First-principles data

Within MACE-MPA-0 (machine-learned potential), GaAl4AsSb4 (Cm) is found to have a θ$_D$ from the mean sound velocity of 269.2 K.
beta-InSe (P63/mmc) (-2% biaxial strain in the (0001) plane) was studied in rev-vdW-DF2, where its average volume per atom equals 29.2 Å^3/atom.
Within r²SCAN, monoclinic tantalum hafnium chromium nitride Ta$_2$Hf$_3$CrN$_6$ (C2/m) is found to have an average Hf-site bond length (6 nearest neighbors) of 2.284 Å.
orthorhombic iron cobalt platinum boride Fe$_4$Co$_3$PtB$_4$ (Amm2) was studied in r²SCAN, where its average volume per atom equals 9.4 Å^3/atom.
monoclinic CaPbHgO$_2$Cl$_2$ (Cm) was studied in DD-RSH-CAM, where its calculated bandgap equals 4.90 eV.
Cd1 Cu4 O6 Pb1 (Pmm2, No. 25) (in the CaCdCu4O6 lattice) was studied in PBEsol+U, where its calculated bandgap equals 0.00 eV.
Within OFR2, orthorhombic intermetallic Fe$_3$Al$_2$ (Fdd2) is found to have a magnetic moment of 1.28 μ_B/atom.
Within SevenNet-0 (machine-learned potential), rhombohedral intermetallic Mo$_5$Al$_2$ (R$\bar{3}$m) is found to have a lowest optical phonon frequency at Γ (imaginary shown as negative) of -37.45 cm-1.
Within LAK, monoclinic Mg$_2$Cu$_4$SiGeS$_6$Se$_2$ (Cm) (at 10 GPa) is found to have a calculated min. direct gap of 1.866 eV.
Within PBEsol, monoclinic intermetallic VMo$_2$ (P2$_1$/m) is found to have a calculated bandgap of 0.00 eV.
rhombohedral barium indium oxide BaIn$_2$O$_4$ (R$\bar{3}$m) (on the lattice of BaBi2O4) was studied in DD-r²SCANH, where its calculated bandgap equals 2.56 eV. In the lab, unstrained BaIn2O4 (monoclinic, P21/c) shows a band gap of 2.8 eV (powder, diffuse reflectance).
Cd4ZnS5 (I-4m2) (-2.4% biaxial strain in the (001) plane) was studied in Stillinger-Weber (force field), where its energy difference ΔE with respect to the unstrained lattice equals 11.00 meV/atom and its mean in-plane stress σ$_∥$ (positive = tensile) equals -3.190 GPa.
Within PET-OMat-S (machine-learned potential), tetragonal MgPdBN (P4/nmm) is found to have a lowest optical phonon frequency at Γ (imaginary shown as negative) of -169.5 cm-1.
A 2D form of Sn$_2$SeTe (-1.2% biaxial strain in its plane) was studied in HSE12, where its calculated min. direct gap equals 0.829 eV.
orthorhombic Na$_2$SiAsP (Ima2) was studied in HSE12s, where its calculated bandgap equals 1.38 eV.
Within r²SCAN+rVV10, trigonal titanium tin platinum selenide TiSn$_2$Pt$_2$Se$_{10}$ (P3m1) is found to have a lattice parameter a of 3.742 Å, a lattice parameter c of 29.05 Å, a density ρ of 6.907 g/cm³, a mean NN distance of 2.603 Å, a minimum distance from Sn to its nearest neighbors of 2.690 Å and a maximum first-shell Sn–neighbour separation r$_{max}$ of 2.696 Å.
Within HSE06, tetragonal intermetallic ZrPt$_3$ (I4/mmm) is found to have a density of states N(E) averaged over approximately E$_F$ ± 0.2 eV of 0.282 states/eV per atom and a ⟨v$_F$⟩ of 6.628 10⁵ m/s.
tetragonal VBAsO (P4/nmm) was studied in LDA, where its calculated bandgap equals 0.00 eV.
Within r²SCAN, monoclinic BaSb$_2$O$_6$ (C2/c) is found to have a reciprocal of the direction-averaged inverse hole effective mass of 2.013 mₑ.
orthorhombic intermetallic Sr$_2$InBi$_5$ (Cmmm) (+4.5% shear strain between [100] and [010]) was studied in r²SCAN (remark: doubtful), where its energy difference ΔE with respect to the unstrained lattice equals 5.007 meV/atom.
Within CHGNet 0.3.0+D3(BJ) (machine-learned potential), trigonal Sn$_2$PtS$_3$Se$_3$ (P3m1) (at 3 GPa) is found to have an average volume per atom of 20.4 Å^3/atom.
Within MACE-MPA-0 (machine-learned potential), B2 NiMn (Pm$\bar{3}$m) (+1% biaxial strain in the (001) plane) is found to have an energy difference ΔE with respect to the unstrained lattice of 1.094 meV/atom and a mean in-plane stress σ$_∥$ (positive = tensile) of 1.439 GPa.
trigonal CaTiN$_2$O$_8$ (P$\bar{3}$) was studied in HSE06, where its calculated bandgap equals 3.66 eV.
Within DD-r²SCANH, rhombohedral sodium lanthanum hafnium oxide NaLaHf$_2$O$_6$ (R3) is found to have a calculated bandgap of 6.66 eV.